DFT results

At the DFT (PBEsol) level, SrZn₂P₂ (P3̄m1, no. 164) (+3% [112̄0]/[0001] shear strain) (remark: without LO-TO splitting) shows a highest zone-center phonon frequency of 298 cm⁻¹. Experiment gives SrZn2P2 (P-3m1) a highest zone-centre phonon of 313 cm⁻¹ (film, Raman).
At the MACE-MPA-0 (machine-learned potential) level, WRu2Co3 (P3m1) (remark: without LO-TO splitting) shows a highest zone-center phonon frequency of 236 cm⁻¹.
At the DFT (PBE) level, GaAlO3 (R32) (remark: without LO-TO splitting) shows a highest zone-center phonon frequency of 680 cm⁻¹.
According to GFN1-xTB (tight binding), B1 indium nitride (+1.6% uniaxial deformation along [001]) (remark: without LO-TO splitting) has a highest zone-center phonon frequency of 265 cm⁻¹. As measured, InN (F-43m) has a highest zone-centre phonon of 457 cm⁻¹ (film, Raman scattering).
According to DFT (PBEsol), LAO (Imma, no. 74) (remark: without LO-TO splitting) has a highest zone-center phonon frequency of 755 cm⁻¹.
According to SevenNet-0 (machine-learned potential), Zr3Sn (Fm-3m) (+4.5% uniaxial strain along [111]) (remark: without LO-TO splitting) has a highest zone-center phonon frequency of 155 cm⁻¹.
According to PET-OMat-S (machine-learned potential), a 2D slab of tin monoselenide (in the unit cell of GeSe) (remark: without LO-TO splitting) has a highest zone-center phonon frequency of 180 cm⁻¹.
At the PET-OMat-S (machine-learned potential) level, TaTiCo₆ (P4/mmm, no. 123) (remark: without LO-TO splitting) shows a highest zone-center phonon frequency of 273 cm⁻¹.
According to MACE-MPA-0 (machine-learned potential), MnCo₂Ni (P4/mmm, no. 123) (remark: without LO-TO splitting) has a highest zone-center phonon frequency of 253 cm⁻¹.
According to Tersoff (force field), wurtzite Si₀.₅Ge₀.₅ (+2% uniaxial deformation along [11̄00]) (remark: without LO-TO splitting) has a highest zone-center phonon frequency of 444 cm⁻¹. Experiment gives Si0.5Ge0.5 (diamond-type random alloy, Fd-3m) a highest zone-centre phonon of 490 cm⁻¹ (film, 300 K, Raman scattering).
At the DFT (PBE) level, ordered Mg₀.₂₅Cd₀.₅Zn₀.₂₅S (Pmmm, no. 47) (remark: without LO-TO splitting) shows a highest zone-center phonon frequency of 282 cm⁻¹.
According to SevenNet-0 (machine-learned potential), Ba₃O₂Se (P3̄m1, no. 164) (remark: without LO-TO splitting) has a highest zone-center phonon frequency of 308 cm⁻¹.
According to DFT (PBEsol), W2Mo (P-3m1) (-1.5% biaxial strain in the (0001) plane) (remark: without LO-TO splitting) has a highest zone-center phonon frequency of 244 cm⁻¹.
According to DFT-LDA, InSbSe₂Te (R3m, no. 160) (in the unit cell of BiSbSe₂Te) (remark: without LO-TO splitting) has a highest zone-center phonon frequency of 182 cm⁻¹.
According to MACE-MPA-0 (machine-learned potential), Y₂MnCoO₆ (P6̄m2, no. 187) (remark: not the ground state; without LO-TO splitting) has a highest zone-center phonon frequency of 732 cm⁻¹. Measurements on Y2MnCoO6 (P21/c) find a highest zone-centre phonon of 634 cm⁻¹ (polycrystal, 10 K, Raman).
According to PET-OMat-S (machine-learned potential), TiMo3Co8 (P-4m2) (remark: without LO-TO splitting) has a highest zone-center phonon frequency of 386 cm⁻¹.
According to MACE-MPA-0 (machine-learned potential), PtCo₃Si₄ (R3, no. 146) (remark: without LO-TO splitting) has a highest zone-center phonon frequency of 377 cm⁻¹.
According to PET-MAD-S 1.6 (machine-learned potential), NbMoN₂ (P6̄m2, no. 187) (remark: without LO-TO splitting) has a highest zone-center phonon frequency of 630 cm⁻¹.
According to DFT (PBE), ordered Cd₀.₅Zn₀.₅S₀.₅Se₀.₅ (P3m1, no. 156) (remark: without LO-TO splitting) has a highest zone-center phonon frequency of 304 cm⁻¹.
At the PET-OMat-S (machine-learned potential) level, Li₂GdIn (Fm3̄m, no. 225) (remark: without LO-TO splitting) shows a highest zone-center phonon frequency of 335 cm⁻¹.
According to DFT (PBE), Ga₂AlSbAs₂ (P3m1, no. 156) (-1% uniaxial deformation along [112̄0]) (remark: without LO-TO splitting) has a highest zone-center phonon frequency of 355 cm⁻¹.
At the MACE-MPA-0 (machine-learned potential) level, FeGa₂ (P4/mmm, no. 123) (in the unit cell of FeSi₂) (remark: without LO-TO splitting) shows a highest zone-center phonon frequency of 336 cm⁻¹.
At the r2SCAN meta-GGA level, InGaNAs (P3m1, no. 156) (remark: without LO-TO splitting) shows a highest zone-center phonon frequency of 505 cm⁻¹.
According to PET-OMat-S (machine-learned potential), AgCrSSe (R3m, no. 160) (remark: without LO-TO splitting) has a highest zone-center phonon frequency of 285 cm⁻¹.